DFT results

Task: estimate the CHGNet 0.3.0 (machine-learned potential) result for rhombohedral SrCaO₂ [#166] (under 2 GPa).
Answer: volume 15.5 Å³/atom

Task: estimate the PBE result for orthorhombic Cr₂MoO₉ [#65].
Answer: volume 13.7 Å³/atom

Task: estimate the SevenNet-l3i5 (machine-learned potential) result for rock-salt silver chloride (rock-salt (B1) input geometry).
Answer: volume 22.2 Å³/atom
When it is measured, the volume is 21.33 Å³/atom (diffraction).

Q: What does PBEsol give for tetragonal CdZnC₄N₄S₄ [#82] (ε_biax = -1.2% in the (001) plane)?
A: The volume is 20.3 Å³/atom.